Formula, Symmetry, experimental value, Theory, Remark, Result
C12H9Br3N2Zn, P-1, -, HSE06, -, theoretical band gap 2.75 eV
Ni-Pd-Pt compound Ni4PdPt3, P4/mmm, -, HSE06, -, theoretical band gap 0.00 eV
sodium thallium plutonium oxide (Na2Tl3PuO6), C2/m, -, r2SCAN, -, electron mass (along b) 1.9 m_e; electron mass (at 7° from a) 3.6 m_e; electron mass (at 7° from the normal to the ab plane) 6.0 m_e
Hf-Zn-Ga compound Hf3Zn2Ga2, Immm, -, r2SCAN, -, resistivity times mean free path along worst axis 28.0 ×10⁻¹⁶ Ω m²
Mg-Nb-Ni compound MgNb2Ni9, P4/mmm, -, r2SCAN, -, nearest neighbours (Nb–Ni) 2.49 Å; nearest neighbours (Ni–Ni) 2.54 Å; nearest neighbours (Mg–Ni) 2.57 Å
bulk Janus 2H-molybdenum sulfoselenide, -, "MoSeS (P3m1): optical gap = 1.78 eV (film, 1 layer, 0 K, photoluminescence of the neutral exciton)", GW (G₀W₀@r2SCAN), -, theoretical band gap 1.29 eV
LuOCl, R-3m, -, r2SCAN+rVV10 shifted to the HSE06 gap, -, refractive index at long wavelengths 1.89; electronic permittivity 3.57; refractive index at 589 nm 1.92; birefringence at long wavelengths 0.026; birefringence at 589 nm 0.028; Abbe number 50
C10H10N2, Fdd2, -, r2SCAN+rVV10, -, distance to the next valence band 0.00 eV
strontium bismuth gallium oxide (SrBiGaO5), C2/c, -, r2SCAN, elastically unstable, density 6.41 g/cm³
BaSe2 (barium diselenide), C2/m, -, r2SCAN+rVV10, -, energy of formation -1.60 eV per atom
BiVO3, P21/c, -, r2SCAN+U, -, nearest neighbours (V–O) 1.99 Å; nearest neighbours (Bi–O) 2.27 Å
CuAlGeS4, I-4, -, r2SCAN, -, mean electron mass 0.91 electron masses
SrSeO4 (strontium selenate), Cmce, -, r2SCAN, -, distance to the next valence band 0.00 eV
strontium lanthanum gallium selenide (Sr2LaGaSe5), Cmc21, -, r2SCAN+rVV10, -, quadrupole coupling size (Ga) 18.8 MHz; highest NQR line (Ga) 9.49 MHz
Mg-Ti-Ni compound Mg3TiNi2, Fd-3m, -, r2SCAN, -, mean Bader charge (Mg) 1.39 e; mean Bader charge (Ti) 1.04 e; mean Bader charge (Ni) -2.61 e
palladium technetium iodide (PdTcI6), C2/m, -, HSE06, -, theoretical band gap 0.98 eV
monoclinic dilithium carbonate, -, -, r2SCAN, -, elastic constant (C46) 17.0 GPa
Sr-Pd-Zn-Ga compound Sr2Pd4Zn3Ga, P-4m2, -, r2SCAN, -, elastic constant (C11) 116 GPa; elastic constant (C12) 51.0 GPa; elastic constant (C13) 77.3 GPa; elastic constant (C33) 113 GPa; elastic constant (C44) 26.3 GPa; elastic constant (C66) 13.3 GPa
C34H30O8, P-1, -, HSE06, -, theoretical band gap 2.90 eV
Cs2LaCeS4, P2/m, -, r2SCAN+rVV10 shifted to the HSE06 gap, -, refractive index at long wavelengths 2.00; electronic permittivity 3.98; refractive index at 589 nm 2.05; birefringence at long wavelengths 0.065; birefringence at 589 nm 0.075; Abbe number 26
Sc-Pt-Cu compound ScPt2Cu, I4/mmm, -, r2SCAN, -, resistivity times mean free path along worst axis 14.5 ×10⁻¹⁶ Ω m²
lanthanum yttrium selenide (La3Y2Se6), R-3m, -, r2SCAN+rVV10, -, plasma frequency 2.94 eV; rms Fermi velocity 5.14 ×10⁵ m/s; resistivity times mean free path 31.3 ×10⁻¹⁶ Ω m²; lowest plasma frequency 0.29 eV; highest plasma frequency 3.60 eV; resistivity times mean free path along best axis 21.0 ×10⁻¹⁶ Ω m²
SrCuPdF6, P312, -, r2SCAN, -, electron mass (in the ab plane) 38 m_e; electron mass (along c) 45 m_e
orthorhombic NH4MnF3 perovskite, -, "NH4MnF3 (cubic perovskite, Pm-3m): refractive index = 1.493 (visible range)", r2SCAN+U shifted to the HSE06 gap, -, refractive index at long wavelengths 1.50; electronic permittivity 2.24; refractive index at 589 nm 1.51; birefringence at long wavelengths 0.008; birefringence at 589 nm 0.008; Abbe number 78
zirconium nickel boride (ZrNi4B4), P42/nmc, -, r2SCAN, -, reflectance (450 nm) 40 %; reflectance (550 nm) 54 %; reflectance (633 nm) 57 %; reflectance (650 nm) 56 %
SrSnSi3O9, P-6c2, -, r2SCAN, -, shear modulus 55.1 GPa; Young's modulus 143 GPa; Poisson ratio 0.30; density 3.85 g/cm³; hydrostatic bulk modulus 118 GPa; universal anisotropy index 0.03
ScTa2Ru3, P4/mmm, -, r2SCAN, -, wavelength (dip in reflectance) 700 nm; reflectance (dip in reflectance) 49 %
actinium neptunium oxide (Ac2NpO6), Pnnm, -, r2SCAN+U, -, theoretical band gap 2.92 eV
AuSnPSe3, P-1, -, r2SCAN+rVV10, -, nearest neighbours (P–Se) 2.27 Å; nearest neighbours (Au–Se) 2.48 Å; nearest neighbours (Sn–Se) 2.73 Å
C8H6O2N2S4, P-1, -, r2SCAN+rVV10, -, nearest neighbours (C–H) 1.09 Å; nearest neighbours (C–O) 1.22 Å; nearest neighbours (C–C) 1.35 Å; nearest neighbours (C–N) 1.36 Å; nearest neighbours (C–S) 1.64 Å
Ce2Tc3Cu, C2/m, -, r2SCAN, -, field gradient Vzz (Cu) -5.62 ×10²¹ V/m²; field gradient's asymmetry (Cu) 0.49; quadrupole coupling size (Cu) 29.9 MHz; highest NQR line (Cu) 15.5 MHz
magnesium rhodium germanide (Mg2Rh2Ge), P4/mbm, -, r2SCAN, -, bulk modulus 121 GPa